First-principles data

Formula & Space group & Case & Functional & Remark & Result & measured \\
\hline
CoPt2 & R-3m & - & DFT-r2SCAN & - & net magnetization 0.00 μB per atom & - \\
RbSc3Ta2W2O16 & P2/c & - & DFT-HSE06 & - & computed minimum direct band gap 5.02 eV; computed band gap including spin-orbit coupling 4.96 eV; density 6.59 g/cm^3; decomposition energy (negative if stable) 28 meV/atom & - \\
LiBa23Sr6O30 & P1 & - & PBE0 & - & ΔHf -2.55 eV atom⁻¹ & - \\
CoTe & P6_3/mmc & (10-11) facet & DFT-r2SCAN & - & E_surf 0.47 J/m2 & - \\
Cu2CdSiTeS3 & Cm & - & r2SCANh & - & ΔHf -0.55 eV atom⁻¹ & - \\
rhombohedral BaTiO3 & R3m & - & the study of doping limits (r2SCAN, against HSE06's band edges) & - & p-type doping limit relative to the valence band maximum 1.04 eV; depth of the n-type pinning level below the bottom of the conduction band -0.58 eV & - \\
K2CaSnO4 & I-4 & - & DFT-HSE06 & - & average volume per atom 19.5 A^3/atom & - \\
Na4Li2PtAs4 & P4/mnc & - & r2SCAN+rVV10 & - & average volume per atom 18.2 A^3/atom & - \\
ordered Hf2IrPdSnSb0.5As0.5 & R3m & (11-26) facet & DFT-r2SCAN & may be polar & E_surf 1.91 J/m2 & - \\
Be3GaAlSi6O18 & P-31c & - & DFT-HSE06 & - & computed minimum direct band gap 7.03 eV & - \\
KLiAgSbSe4 & I-4 & - & an optimally tuned hybrid (PBE-based, with a spin-orbit correction) & - & computed optimally tuned hybrid-functional separation between the lowest direct gap and the fundamental gap 0.00 eV & - \\
ZnAl2O4 spinel & Fd-3m & - & G0W0 from r2SCAN (with r2SCAN's spin-orbit coupling added) & - & computed spin-orbit-corrected G0W0 minimum direct gap 7.22 eV; computed energy of the minimum direct gap above Eg in G₀W₀ with SO coupling 0.02 eV & - \\
high-temperature YBO3 & C2/c & - & DFT-r2SCAN & - & bulk modulus B0 123 GPa & bulk modulus 164 GPa (monoclinic pseudo-vaterite, high-pressure powder XRD) \\
Er2O2S & P-3m1 & - & DFT-r2SCAN & 4f moments left out & net magnetization 0.00 μB per atom & - \\
MgAl2O4 & Imma & (100) surface & DFT-r2SCAN & - & E_surf 1.98 J/m2 & MgAl2O4 (spinel, Fd-3m): mean surface energy 1.8 J/m² (surface enthalpy, derived indirectly, oxide melt solution calorimetry) \\
HfRe & Pm-3m & - & DFT-r2SCAN & - & ΔHf -0.34 eV atom⁻¹ & - \\